Simulation summary

Compound; Space group; Case; Theory; Remark; Result; lab value
α-Ta2C; P-3m1; biaxial ε∥ = -2%, (0001) plane; GGA-PBEsol; -; mean atomic volume 13.3 Å^3/atom; unstrained Ta2C (P-3m1): volume = 13.77 Å³/atom (293 K, diffraction)
Y3Mn4Si4; Immm; -; GGA-PBE; -; calculated k-mesh bandgap (can be wider than the actual bandgap, values under 0.1 eV given as 0) 0.00 eV; -
Al4Ga3As7; R3m; R3m order with 43% unlike pairs; GFN1-xTB (tight binding); doubtful: it includes the strain energy of another functional's geometry; energy relative to the R3m ordering with 14% unlike pairs -13.95 meV/atom; -
bcc Ta; -; under an applied pressure of 4.5 GPa; SCAN; -; "near-Fermi-level density of states (DOS, window half-width ≈ 0.2 eV) 1.260 states/eV per atom; avg. Fermi velocity vF 6.431 10⁵ m/s"; -
La2AgInSb4; P-4m2; under an applied pressure of 1.5 GPa; r²SCAN; -; ΔV/V -2.618 %; -
TiTaSiGe; Pmmm; biaxial ε∥ = -1%, (010) plane; GGA-PBE; -; "near-Fermi-level density of states (DOS, window half-width ≈ 0.2 eV) 0.467 states/eV per atom; energy relative to the unstrained structure 3.886 meV/atom; direction-averaged in-plane stress σip (positive for tension) -3.970 GPa"; -
Pb4SnSe5; I4/mmm; biaxial ε∥ = +1.5%, (001) plane; GGA-PBEsol; -; ε⊥ (normal to the (001) plane) -0.236 %; -
PbMgSe2; P-6m2; -; rVV10; -; mean atomic volume 33.7 Å^3/atom; -
ordered K0.5Na0.5MgAs; P4mm; biaxial ε∥ = +1.5%, (100) plane; GGA-PBEsol; doubtful; direction-averaged hole mass mh (harmonic mean) 0.279 mₑ; -
TaSnPtS6; P3m1; under an applied pressure of 2 GPa; rev-vdW-DF2; -; "lattice parameter a 3.519 Å; lattice parameter c 16.29 Å; mass density 6.532 g/cm³; mean nearest-neighbour (NN) spacing 2.478 Å; shortest Sn–X distance (X in the first shell) 2.545 Å; maximum distance from Sn to its first-shell neighbors 2.547 Å"; -
ordered Hf0.75Ti0.25O2; C222; -; PW91; -; calculated electronic band gap 3.09 eV; -
Fe3Ni3Se4; Cm; -; GGA-PBEsol; -; net magnetization 0.89 μB/atom; -
In2GaSb3; Imm2; -; PET-MAD-S 1.6 (machine-learned potential); -; "G_VRH 23.22 GPa; VRH Young's modulus 59.22 GPa; Poisson's ratio (Hill) 0.275; Vickers hardness predicted by an empirical model 3.506 GPa; speed of sound (longitudinal, polycrystalline) 3.657 km/s; polycrystalline shear wave velocity 2.037 km/s"; -
PtNi3Ti2Si2; Pm; uniaxial strain ε = -1.2% along [001]; GGA-PBE; -; mean atomic volume 13.2 Å^3/atom; -
PbSn2SSe2; P3m1; -; GGA-PBEsol; -; bulk modulus K 57 GPa; -
TaPbSe2; P-6m2; under an applied pressure of 3 GPa; revPBE; -; mean atomic volume 24.3 Å^3/atom; TaPbSe2 (P-6m2) at ambient pressure: volume = 23.96 Å³/atom (diffraction)
orthorhombic GdScO3; -; biaxial ε∥ = -0.5%, (001) plane; GGA-PBE; -; calculated electronic band gap 3.18 eV; -
SnSSe; P63mc; under an applied pressure of 1 GPa; rev-vdW-DF2; -; mean atomic volume 23.0 Å^3/atom; -
ZrSi5C6; P3m1; -; GFN1-xTB (tight binding); -; single-crystal elastic constant C44 -58.75 GPa; -
LiZnB2; P-6m2; -; r²SCAN; doubtful: it includes the strain energy of another functional's geometry; enthalpy of formation 0.11 eV/atom; -
ZrReSe4; P-6m2; uniaxial strain ε = +2.4% along [11-20]; r2SCAN+rVV10; -; near-Fermi-level density of states (DOS, window half-width ≈ 0.2 eV) 0.513 states/eV per atom; -
WSeTe; P-6m2; biaxial ε∥ = +1%, (0001) plane; PET-OMat-S+D3(BJ) (machine-learned potential); -; "energy relative to the unstrained structure 2.680 meV/atom; direction-averaged in-plane stress σip (positive for tension) 1.930 GPa"; -
ordered Mo0.25W0.75S0.5Se1.5; -; two-dimensional crystal, in-plane strain: +1.5%, biaxial; GGA-PBE; doubtful; ionization potential (IP) 5.20 eV; -
In4PAs3; Pmm2; -1.2% biaxial strain in the (001) plane; GFN1-xTB (tight binding); -; mean atomic volume 27.5 Å^3/atom; -